Computed values

Crystal & Symmetry & Case & experimental value & Method & Remark & Result \\
\hline
copper(II) chromate & Pnma, no. 62 & - & - & HSE06 & - & theoretical band gap 2.87 eV \\
BaSrSiO4 & P21/c & (001) surface & - & r²SCAN & - & surface energy γ 0.80 J/m2 \\
CsNiO2F & Cmcm & - & - & r2SCAN+U & - & enthalpy of formation -1.44 eV/atom \\
RbLiO & Cmce & (100) surface & - & r²SCAN & - & semilocal ionization energy 1.54 eV; electron affinity χ from a semilocal functional -1.35 eV \\
YAl3Te6 & P2/m, no. 10 & - & - & r2SCAN+rVV10 & - & mean atomic volume 33.1 Å3/atom \\
IrPt7Si2 & Pmm2, no. 25 & (101) slab & - & r²SCAN & - & surface energy γ 1.78 J/m2 \\
TlCa5Co2(SeO3)8 & C2 & - & - & r2SCAN+U & - & theoretical band gap 1.51 eV \\
ScGaO3 & P6_3cm, no. 185 & - & - & r²SCAN & - & net magnetic moment μ 0.00 Bohr magnetons per atom \\
ZrNi4Si2 & P4_2/mnm, no. 136 & (211) slab, no spin & - & r²SCAN & - & work function Φ 4.61 eV \\
boron nitride & R3m, no. 160 & - & BN (F-43m): volume 5.91 Å³/atom (diffraction) & r²SCAN & - & mean atomic volume 5.9 Å3/atom \\
In2SbAs & P2_12_12_1, no. 19 & (100) slab & - & r2SCAN+rVV10 & - & surface energy γ 0.45 J/m2 \\
Na2Tl5Ag3Mg2Hg2S14 & C222 & - & - & r²SCAN & - & net magnetic moment μ 0.00 Bohr magnetons per atom \\
Hf3BN & P2_1/m, no. 11 & (001) slab & - & r²SCAN & - & surface energy γ 2.76 J/m2 \\
LiB2PN4 & I-42m, no. 121 & - & - & r²SCAN & - & mean atomic volume 7.1 Å3/atom \\
Bi14PdBr16 & P-1, no. 2 & - & - & r2SCAN+rVV10 & - & ρ_calc 6.70 g/cm^3; decomposition energy ΔEd (compound minus competing phases) 17 meV per atom; energy of cohesion 2.62 eV/atom \\
HfTiNbSnB5 & P-6m2 & - & - & r²SCAN & - & mean atomic volume 11.3 Å3/atom \\
K2PdTe2 & Immm, no. 71 & - & - & r2SCAN+rVV10 & - & enthalpy of formation -0.93 eV/atom \\
Ca3Ga2Te2O12 & I-42d, no. 122 & (100) slab & - & r²SCAN & may be polar & surface energy γ 1.13 J/m2 \\
RbKCuVSe4 & F222, no. 22 & - & - & r²SCAN & - & shear elastic modulus 10 GPa; Young modulus 25 GPa \\
Co2ZnGa4Ge & P-1 & - & - & rev-vdW-DF2 & - & ρ_calc 7.16 g/cm^3; decomposition energy ΔEd (compound minus competing phases) 21 meV per atom; density of states at the Fermi energy 0.25 per eV per atom \\
WS2 & P63/mmc & (0001) surface & - & r2SCAN+rVV10 & - & surface energy γ 0.19 J/m2 \\
Sr3Lu2Si3O12 & Ia-3d & - & - & HSE06 & - & enthalpy of formation -3.25 eV/atom \\
ZnAl2SnAs4 & I-42m & (102) surface, slab: large & - & the study of adsorption in HSE06 (starting from r2SCAN's structures) & - & adsorption energy E_ads of H at the HSE06 level -0.14 eV \\
BiAlS3 & Ama2, no. 40 & - & - & HSE06 & - & theoretical band gap 2.65 eV \\